{"formula": "ordered Ge0.25Si0.75O2", "sg": "P2/m", "xc": "PBEsol0", "calculated widest gap near the Fermi level [eV]": 6.247, "calculated gap between filled and empty levels [eV]": 6.247}
{"formula": "ordered In0.625Ga0.375Se0.625S0.375", "sg": "P1", "xc": "HSEsol", "calculated widest gap near the Fermi level [eV]": 1.354, "calculated gap between filled and empty levels [eV]": 1.354}
{"formula": "Cd6SSe5", "sg": "R3", "case": "neutral point defect S_Se (site 2 of 3), 24-site supercell", "xc": "HSE06@PBE", "calculated widest gap near the Fermi level [eV]": 1.470, "calculated gap between filled and empty levels [eV]": 1.470}
{"formula": "ordered PbS0.6Se0.4", "sg": "C2/m", "case": "neutral point defect Vac_Se, 30-site supercell", "xc": "HSE06@PBE", "calculated widest gap near the Fermi level [eV]": 0.458, "calculated gap between filled and empty levels [eV]": 0.458}
{"formula": "InAlGaBP4", "sg": "Pm", "case": "Sn substituting for In, 1 in 4", "xc": "r2SCAN", "remark": "doubtful", "calculated widest gap near the Fermi level [eV]": 0.553}
{"formula": "Li4GeO4", "sg": "Cmcm", "case": "neutral O vacancy (site 2 of 2), 36-atom cell", "xc": "HSE06@PBE", "calculated widest gap near the Fermi level [eV]": 4.404, "calculated gap between filled and empty levels [eV]": 4.404}
{"formula": "ordered WSe1.25Te0.75", "sg": "P3m1", "case": "point defect Sb_Se (site 3 of 5), on 1 of 15 sublattice sites", "xc": "HSE06", "calculated widest gap near the Fermi level [eV]": 0.780, "calculated gap between filled and empty levels [eV]": 0.000}
{"formula": "GeSSe5Sn2", "case": "point defect In_Sn (next to 2 S and 4 Se) in a sheet, x_In = 16.7%", "xc": "PBEsol", "calculated widest gap near the Fermi level [eV]": 0.389, "calculated gap between filled and empty levels [eV]": 0.000}
{"formula": "ordered W0.75Mo0.25Se2", "sg": "Pmm2", "xc": "LDA", "calculated widest gap near the Fermi level [eV]": 0.807, "calculated gap between filled and empty levels [eV]": 0.807}
{"formula": "potassium bromide", "sg": "Pm-3m", "experimental value": "KBr (phase not stated): band gap 7.5 eV (50 K)", "xc": "HSE06@PBE", "calculated widest gap near the Fermi level [eV]": 5.110, "calculated gap between filled and empty levels [eV]": 5.110}
{"formula": "CaCd5O6", "sg": "C2/m", "xc": "r2SCAN", "calculated widest gap near the Fermi level [eV]": 0.578, "calculated gap between filled and empty levels [eV]": 0.578}
{"formula": "In2GaAlO6", "sg": "P-6m2", "xc": "B3LYP", "calculated widest gap near the Fermi level [eV]": 3.578, "calculated gap between filled and empty levels [eV]": 3.578}
{"formula": "CdZn3S2Se2", "sg": "Cm", "case": "under +2.4% of biaxial strain in the (11-20) plane (on the ordered crystal's own axes)", "xc": "HSE06@PBE", "calculated widest gap near the Fermi level [eV]": 2.013, "calculated gap between filled and empty levels [eV]": 2.013}
{"formula": "2H-tungsten diselenide", "sg": "P63/mmc", "case": "neutral point defect W_Se, 24-site supercell", "experimental value": "undoped WSe2 (P63/mmc): band gap 1.22 eV (indirect)", "xc": "B3LYP", "calculated widest gap near the Fermi level [eV]": 0.648, "calculated gap between filled and empty levels [eV]": 0.000}
{"formula": "GaAl3N4", "sg": "Cm", "case": "Cd substituting for Ga (site 1 of 2), 1 in 4", "experimental value": "Al0.75Ga0.25N (alloy, wurtzite, P63mc): band gap 5.25 eV (film, 300 K, deep-UV photoluminescence)", "xc": "HSEsol", "calculated widest gap near the Fermi level [eV]": 3.027, "calculated gap between filled and empty levels [eV]": 0.235, "net spin moment of the cell [μB]": 1, "largest spin moment on one atom [μB]": 0.252}
{"formula": "hexagonal GaInO3", "sg": "P63/mmc", "experimental value": "GaInO3 (β-Ga2O3 type, C2/m): band gap 3.3 eV (approximate)", "xc": "HSE06@PBE", "calculated widest gap near the Fermi level [eV]": 3.169, "calculated gap between filled and empty levels [eV]": 3.169}
{"formula": "ordered MoS0.5SeTe0.5", "sg": "P3m1", "case": "point defect Sb_Te, (0001)-oriented, in-plane biaxial strain of +1.5%, 1 of 4 sites doped", "xc": "r²SCAN+rVV10", "calculated widest gap near the Fermi level [eV]": 0.255, "calculated gap between filled and empty levels [eV]": 0.000}
{"formula": "ordered CdS0.5Se0.5", "sg": "P3m1", "xc": "HSE06@PBE", "calculated widest gap near the Fermi level [eV]": 1.566, "calculated gap between filled and empty levels [eV]": 1.566}
{"formula": "rutile-type cobalt(II) fluoride", "case": "point defect Al_Co, (001)-oriented, in-plane biaxial strain of -1.6%, 1 of 8 sites doped", "xc": "HSE06", "remark": "doubtful", "calculated widest gap near the Fermi level [eV]": 1.740}
{"formula": "ordered Ag2S0.5Se0.5", "sg": "Amm2", "case": "point defect As_S, on 1 of 4 sublattice sites", "xc": "PBE", "calculated widest gap near the Fermi level [eV]": 0.310, "calculated gap between filled and empty levels [eV]": 0.000}
{"formula": "ordered W0.5Mo0.5Se2", "sg": "P-6m2", "experimental value": "W0.5Mo0.5Se2 (monolayer, P63/mmc): optical gap 1.57 eV (monolayer, 300 K, photoluminescence)", "xc": "HSE03", "remark": "doubtful: the step to a band edge, which was taken from another method's bands, may not hold here", "calculated widest gap near the Fermi level [eV]": 1.220, "calculated gap between filled and empty levels [eV]": 1.220}
{"formula": "ordered GaTe0.25Se0.75", "sg": "P3m1", "case": "point defect S_Se (site 2 of 3), on 1 of 12 sublattice sites", "xc": "PBE0@PBE", "calculated widest gap near the Fermi level [eV]": 1.911, "calculated gap between filled and empty levels [eV]": 1.911}
{"formula": "BiClO4Sc2", "sg": "P4/mmm", "xc": "HSE06", "calculated widest gap near the Fermi level [eV]": 3.542, "calculated gap between filled and empty levels [eV]": 3.542}
{"formula": "BiSbSnTe4", "sg": "R3m", "case": "neutral point defect Vac_Sb, 28-site supercell", "xc": "LDA", "calculated widest gap near the Fermi level [eV]": 0.377, "calculated gap between filled and empty levels [eV]": 0.000}
{"formula": "BiLiO6Pb2", "sg": "R3", "case": "point defect Hf_Pb (site 2 of 2), on 1 of 6 sublattice sites", "xc": "HSE06@PBE", "calculated widest gap near the Fermi level [eV]": 1.696, "calculated gap between filled and empty levels [eV]": 1.696}
{"formula": "MgO6Zn5", "sg": "Cm", "case": "neutral point defect Vac_Zn (site 2 of 5), 36-site supercell", "xc": "PW91", "remark": "doubtful: the moment doesn't fit the electron count, so bands are partly filled on this k-mesh", "calculated widest gap near the Fermi level [eV]": 1.514, "calculated gap between filled and empty levels [eV]": 0.000}
{"formula": "tin disulfide", "sg": "I-42d", "case": "neutral point defect Vac_S, 30-site supercell", "experimental value": "undoped SnS2 (2H, P-3m1): band gap 2.2 eV (indirect)", "xc": "HSE06@PBE", "calculated widest gap near the Fermi level [eV]": 2.485, "calculated gap between filled and empty levels [eV]": 2.485}
{"formula": "Al2AsGaSb2", "sg": "P3m1", "xc": "LAK", "calculated widest gap near the Fermi level [eV]": 0.642, "calculated gap between filled and empty levels [eV]": 0.642}
{"formula": "layered lithium cobalt oxide", "case": "point defect Cr_Co, (0001)-oriented, in-plane biaxial strain of +2%, 1 of 13 sites doped", "xc": "PBE", "remark": "doubtful", "calculated widest gap near the Fermi level [eV]": 0.908, "calculated gap between filled and empty levels [eV]": 0.908}
{"formula": "zirconium germanate", "sg": "Cmmm", "xc": "PBE", "calculated widest gap near the Fermi level [eV]": 1.420, "calculated gap between filled and empty levels [eV]": 1.420}
{"formula": "AgAlCd2Te4", "sg": "Amm2", "xc": "r²SCAN+rVV10", "calculated widest gap near the Fermi level [eV]": 0.613, "calculated gap between filled and empty levels [eV]": 0.613}
{"formula": "beryllium bromide", "sg": "Ibam", "case": "neutral point defect Vac_Br, 30-site supercell", "xc": "HSE06@PBE", "calculated widest gap near the Fermi level [eV]": 2.518, "calculated gap between filled and empty levels [eV]": 2.518, "net spin moment of the cell [μB]": 1, "largest spin moment on one atom [μB]": 0.073}